{"formula": "orthorhombic LaTaN2O", "sg": "Fmmm", "case": "+1% axial strain in the [010] direction", "xc": "PBE", "remark": "doubtful", "reciprocal of the direction-averaged inverse hole effective mass [mₑ]": 2.409}
{"formula": "monoclinic gallium sesquisulfide", "case": "shear strain of +4.5% between the [100] and [010] directions", "xc": "MACE-MPA-0 (machine-learned potential)", "elastic strain energy [meV per atom]": 3.072, "shear stress σs [GPa]": 0.947}
{"formula": "Ca2ZrPbO6", "sg": "P4/mmm", "xc": "PET-OMat-S (machine-learned potential)", "remark": "without LO-TO splitting", "highest optical phonon frequency at Γ [cm-1]": 776}
{"formula": "Mg4GeSiO8", "sg": "P3m1", "case": "+3% biaxial strain in the (0001) plane", "xc": "LDA", "calculated energy band gap [eV]": 3.75}
{"formula": "tetragonal NiCuAl2", "sg": "P4/mmm", "xc": "SevenNet-0 (machine-learned potential)", "remark": "doubtful: it relaxed to a cell whose proportions differ from the given one's by over 8%", "lowest optical phonon frequency at Γ (imaginary shown as negative) [cm-1]": 69.43}
{"formula": "monoclinic TiNiCo2Si2", "sg": "P21/c", "xc": "PET-OMat-S (machine-learned potential)", "volume [Å^3/atom]": 12.2}
{"formula": "trigonal CdHgBe2S4", "sg": "P3m1", "xc": "PBEsol", "lowest optical phonon frequency at Γ (imaginary shown as negative) [cm-1]": 23.94}
{"formula": "tetragonal CeCu2Ge2", "sg": "I4/mmm", "xc": "r2SCAN", "net spin moment [Bohr magnetons per atom]": 0.18}
{"formula": "hexagonal InCuAl2O4", "sg": "P-6m2", "xc": "PBE", "volume [Å^3/atom]": 11.2}
{"formula": "tetragonal NiCu", "sg": "I41/amd", "case": "+1.5% biaxial strain parallel to (001)", "xc": "EAM (force field)", "volume [Å^3/atom]": 11.7}
{"formula": "orthorhombic Rb4MnPd3F12", "sg": "Cmmm", "xc": "r2SCAN", "highest spin magnetic moment among all atomic sites [μ_B]": 4.490}
{"formula": "hexagonal vanadium mononitride", "sg": "P63/mmc", "case": "+0.5% biaxial strain parallel to (0001)", "xc": "PBEsol", "εzz (z normal to the (0001) plane) [%]": -0.241}
{"formula": "cubic lithia", "sg": "Pn-3m", "observed": "Li2O (antifluorite, Fm-3m): highest zone-centre phonon = 520 cm⁻¹ (powder, Raman spectroscopy)", "xc": "LDA", "remark": "without LO-TO splitting", "highest optical phonon frequency at Γ [cm-1]": 782}
{"formula": "hexagonal cesium manganese iodide", "sg": "P63/mmc", "xc": "r2SCAN", "remark": "doubtful", "electron effective mass [mₑ]": 1.88}
{"formula": "tetragonal Fe2Co3Ni3", "sg": "P4mm", "case": "-0.5% axial strain in the [001] direction", "xc": "PBEsol", "volume [Å^3/atom]": 10.6}
{"formula": "trigonal silicon carbide", "sg": "P3m1", "observed": "SiC (R3m): volume = 10.36 Å³/atom (diffraction)", "xc": "PET-MAD-S 1.6 (machine-learned potential)", "volume [Å^3/atom]": 10.4}
{"formula": "trigonal Sc2InGaO6", "sg": "P-3m1", "xc": "MACE-MPA-0+D3(BJ) (machine-learned potential)", "lowest optical phonon frequency at Γ (imaginary shown as negative) [cm-1]": 46.37}
{"formula": "Mn3Ag4ZnO8", "sg": "C2/m", "xc": "r2SCAN", "highest spin magnetic moment among all atomic sites [μ_B]": 3.740}
{"formula": "monoclinic indium disilicate", "sg": "C2/m", "case": "+2.25% biaxial strain parallel to (100)", "xc": "PET-OMAD-S (machine-learned potential)", "elastic strain energy [meV per atom]": 8.234, "mean in-plane stress σ∥ (positive = tensile) [GPa]": 4.802}
{"formula": "TiCrCSi", "sg": "R3m", "xc": "PET-OMat-S (machine-learned potential)", "remark": "without LO-TO splitting", "highest optical phonon frequency at Γ [cm-1]": 680}
{"formula": "orthorhombic GaAlAsSb", "sg": "Pmm2", "xc": "HSE06", "calculated Eg^dir [eV]": 0.913}
{"formula": "O3-NaScO2", "case": "-1.2% axial strain in the [0001] direction", "xc": "mBJ", "calculated Eg^dir [eV]": 5.952}
{"formula": "hexagonal LuPdGe", "sg": "P63mc", "xc": "PBE", "volume [Å^3/atom]": 19.2}
{"formula": "cubic tungsten(VI) oxide", "case": "ε_biax = +1% in the (001) plane, all other strains zero", "xc": "PET-OMAD-S (machine-learned potential)", "lowest optical phonon frequency at Γ (imaginary shown as negative) [cm-1]": -244.5}
{"formula": "SnPb3Ge4", "sg": "Pmm2", "xc": "MACE-MPA-0 (machine-learned potential)", "volume [Å^3/atom]": 31.2}
{"formula": "cubic LaPb3", "sg": "Pm-3m", "case": "fixed LaIn3 cell", "xc": "PBEsol", "DOS near EF (about ±0.2 eV) [states/eV per atom]": 0.622, "G_Hill [GPa]": 37.77, "Young's modulus E in the Hill approximation [GPa]": 99.39, "C11 [GPa]": 121.5, "C12 [GPa]": 74.05, "C44 [GPa]": 51.60}
{"formula": "rhombohedral bismuth scandate", "sg": "R3c", "xc": "HSE06", "calculated Eg^dir [eV]": 4.261}
{"formula": "monoclinic Ti4Nb4C5", "sg": "Cm", "case": "+2.4% biaxial strain parallel to (001)", "xc": "PBEsol", "d_max from Ti to its first coordination shell [Å]": 2.189, "εzz (z normal to the (001) plane) [%]": -1.829}
{"formula": "orthorhombic TiGeO4", "sg": "Pmmm", "case": "-2% axial strain in the [100] direction", "xc": "PW91", "reciprocal of the direction-averaged inverse hole effective mass [mₑ]": 1.950}
{"formula": "monoclinic B6P5N", "sg": "Cm", "case": "shear strain of +3% between the [100] and [010] directions", "xc": "LDA", "remark": "doubtful", "electron effective mass [mₑ]": 0.36}
{"formula": "monoclinic TiSi2O6", "sg": "C2", "xc": "r2SCAN", "volume [Å^3/atom]": 14.3}
{"formula": "cubic aluminium fluoride", "sg": "Pm-3m", "case": "-0.75% biaxial strain parallel to (111)", "xc": "PBEsol", "remark": "without LO-TO splitting", "highest optical phonon frequency at Γ [cm-1]": 679}